DFT results

Crystal & Space group & System & measured & Method & Result \\
\hline
SnSiO4 & Pc & (010) surface, 5.3 Å film & - & HSE06@PBE & electron affinity 5.11 eV \\
NaMoO2 & R-3m & - & a = 2.92, c = 17.12 Å (α-NaFeO2 type) & PBEsol & lattice constant a 2.826 Å; lattice constant c 17.74 Å; density 6.127 g/cm³; mean distance to the nearest neighbour 2.163 Å; shortest distance between two atoms 2.121 Å \\
Al5P3As2 & I-4m2 & Si substituting for Al (next to 4 As), 1 in 25 & - & PBEsol & substitution energy 1.51 eV \\
brucite H2MgO2 & P-3m1 & - & volume 8.20 Å³/atom (diffraction) & PBE+D3(BJ) & volume 7.9 Å³ per atom \\